| compound | symmetry | system | experiment | method | remark | ionization potential [eV] |
|---|---|---|---|---|---|---|
| ordered Si₀.₅Ge₀.₅ | P3̄m1, trigonal | (112̄0) surface, 7.9 Å thick hydrogen-passivated film | - | LDA | - | 4.90 |
| H6 Na2 Pt1 | Fm3̄m, cubic | (110) surface, 7.7-Å-thick slab | - | LDA | - | 6.32 |
| 3R-WS2 | R3m | sheet, 3 layers | WS2 (R3m): ionisation energy = 5.74 eV (film, 1 layer) | HSE06@PBE | doubtful | 5.20 |
| 4H-Ge | P6₃/mmc, hexagonal | (0001) surface, 6.6 Å thick hydrogen-passivated film | - | PBEsol | - | 4.59 |
| Ge1 P1 | C2/m, monoclinic | two-dimensional (2D) nanosheet, 1L nanosheet | - | PBE+rVV10L | doubtful: the result may owe much to the strain of another method's geometry | 5.53 |
| ordered Cd₀.₅Zn₀.₅Se₀.₅Te₀.₅ | R3m, rhombohedral | (112̄0) surface, 6.6-Å-thick slab | - | HSE06@PBE | - | 6.00 |
| ordered In₀.₅Ga₀.₅S₀.₅Se₀.₅ | P6₃mc, hexagonal | two-dimensional (2D) nanosheet, 1L nanosheet | - | RPBE+D3 | doubtful | 5.70 |
| Cd1 S2 Sn1 | R3m, rhombohedral | two-dimensional (2D) nanosheet, 2L | - | PBEsol+D3(BJ) | doubtful | 6.40 |
| ordered Na₂Zn₀.₅Cd₀.₅S₂ | I222, orthorhombic | (001) surface, 16.3-Å-thick slab | - | r²SCAN | - | 5.07 |
| rock salt CsF | - | (110) surface, 12.8-Å-thick slab | - | HSE06 | - | 6.52 |
| S2 Sn1 | I4̄2d, tetragonal | (110) surface, 8.1-Å-thick slab | S2 Sn1 (P-3m1): ionisation energy = 6.44 eV (single crystal, 300 K, slight surface contamination, possible band bending, XPS) | PBE | - | 6.50 |
| wurtzite AlP | P6₃mc, hexagonal | (101̄0) surface, 10.0-Å-thick slab | - | r²SCAN | - | 5.93 |
| HfSnO4 | Cmmm | (100) surface, 6.8 Å film | - | optB88-vdW | - | 7.99 |
| C1 Ge1 Si2 | P3m1, trigonal | (112̄0) surface, 6.9-Å-thick slab | - | PBE | - | 4.41 |
| ScYO3 | C2/m | (100) surface, 5.8 Å film | - | RPBE | - | 5.51 |
| ordered Sn₀.₅Ge₀.₅Se | Pmc2₁, orthorhombic | two-dimensional (2D) nanosheet, 3L | - | rev-vdW-DF2 | doubtful | 4.93 |
| tetragonal YOCl | P4/nmm, tetragonal | (100) surface, 9.8-Å-thick slab | - | PBEsol | - | 5.71 |
| CsTlClI | P4mm | (110) surface, 7.0 Å film | - | HSE06@PBE | - | 5.53 |
| Al1 B1 N2 | - | (112̄0) thin film, approximately 7 Å thick, indexed in the ordered unit cell, with In on the outermost Al sites | - | PBE | - | 4.06 |
| Pb3 S2 Se1 | P3̄m1, trigonal | (101̄0) surface, 3.7-Å-thick slab | - | HSE03 | - | 4.58 |
| As4SeS5 | - | sheet | - | revTPSS | - | 5.68 |
| alpha-CsCl | Pm-3m | (110) surface, 11.5 Å film | CsCl (Pm-3m): ionisation energy = 7.71 eV (photoelectric threshold) | PBEsol | - | 5.46 |
| B3 AlSb | - | (110) surface, 6.5-Å-thick slab | ionisation energy = 5.22 eV ((110) face) | HSE06 | - | 5.26 |
| Al2 As2 In1 Sb1 | Imm2, orthorhombic | (100) surface, 10.5-Å-thick slab | - | PBEsol+D3(BJ) | - | 4.90 |